With MACE-MPA-0 (machine-learned potential), we obtain for delafossite copper indium oxide a mean atomic volume of 14 Å3/atom. Experimentally, CuInO2 (R-3m) has a volume of 13.60 Å³/atom (diffraction).
Calculations on RaPtBr3Cl3 (Cm) with HSE06 yield a mean atomic volume of 32 Å3/atom.
Calculations on CaLaZnIn (F-43m) with r²SCAN yield a mean atomic volume of 28 Å3/atom.
With GGA-PBEsol, we obtain for YCuZn (P-62m) a mean atomic volume of 18 Å3/atom.
Calculations on Ba3SiO5 (P-43m) with PBEsol+D4 yield a mean atomic volume of 18 Å3/atom. Measurements on Ba3SiO5 (I4/mcm) find a volume of 16.62 Å³/atom (diffraction).
With SevenNet-l3i5 (machine-learned potential), we obtain for WIr3Co2 (C2/m) a mean atomic volume of 14 Å3/atom.
Calculations on ordered Si0.375Ge0.625 (Amm2) with Tersoff (force field) yield a mean atomic volume of 23 Å3/atom.
With r²SCAN, we obtain for HfCrP (P-62m) a mean atomic volume of 14 Å3/atom.
With GGA-PBEsol, we obtain for AuAg4In (Cmmm) a mean atomic volume of 17 Å3/atom.
Calculations on Ag2AuVS4 (I-42m) with r²SCAN yield a mean atomic volume of 22 Å3/atom.
Calculations on Ge4Ga4Bi4SeS3 (P3m1) with HSE06+D3 yield a mean atomic volume of 28 Å3/atom.
Calculations on zinc blende copper(I) iodide with WC yield a mean atomic volume of 27 Å3/atom. Experiment gives CuI (F-43m) a volume of 27.74 Å³/atom (diffraction).
Calculations on Cd3STe2 (P3m1) with GGA-PBEsol yield a mean atomic volume of 31 Å3/atom.
With SCAN+rVV10, we obtain for PdPtF8 (Imm2) a mean atomic volume of 12 Å3/atom.
With GGA-PBEsol, we obtain for Ba2GeBi2 (C2/m) a mean atomic volume of 36 Å3/atom.
Calculations on Ag4TeSe3S2 (Cm) with GGA-PBEsol yield a mean atomic volume of 20 Å3/atom.
Calculations on MgHfAgZn (F-43m) with PET-OMat-S (machine-learned potential) yield a mean atomic volume of 18 Å3/atom.
With GGA-PBEsol, we obtain for MgAu3Zn4 (C2/m) a mean atomic volume of 15 Å3/atom.
Calculations on PtGe2 (platinum digermanide) (Fm-3m) with GGA-PBEsol yield a mean atomic volume of 18 Å3/atom. Experiment gives PtGe2 (Pnnm) a volume of 17.39 Å³/atom (diffraction).
With r2SCANh+SOC, we obtain for MgHgZn2Se4 (Cm) a mean atomic volume of 25 Å3/atom.
With r²SCAN, we obtain for MnRh5In4 (P4/mmm) a mean atomic volume of 16 Å3/atom.
With HSE06, we obtain for Fe9AlGa2 (P-3m1) a mean atomic volume of 13 Å3/atom.
Calculations on Co8Pt3 (C2/m) with PET-OMat-S (machine-learned potential) yield a mean atomic volume of 12 Å3/atom.
Calculations on Zr2CuZn6 (P-3m1) with PET-OMAD-S (machine-learned potential) yield a mean atomic volume of 15 Å3/atom.
Calculations on Ti4Ru6Bi2SbAs (Cm) with PET-OMAD-S+D3(BJ) (machine-learned potential) yield a mean atomic volume of 16 Å3/atom.
Calculations on TiAg2 (P4/nmm) with r²SCAN yield a mean atomic volume of 17 Å3/atom.
With r²SCAN, we obtain for TiW (Cmme) a mean atomic volume of 16 Å3/atom.
With PET-OMAD-S+D3(BJ) (machine-learned potential), we obtain for CdZn4S3Te2 (Imm2) a mean atomic volume of 23 Å3/atom.
With HSE06, we obtain for BaSnRhGe2 (Fmm2) a mean atomic volume of 23 Å3/atom.
With PET-OMAD-S (machine-learned potential), we obtain for AgIn4 (I4/m) a mean atomic volume of 23 Å3/atom.
With r²SCAN, we obtain for Hf5NbRu6 (Immm) a mean atomic volume of 17 Å3/atom.
Calculations on PtNiAl3 (P3m1) with SevenNet-l3i5 (machine-learned potential) yield a mean atomic volume of 15 Å3/atom.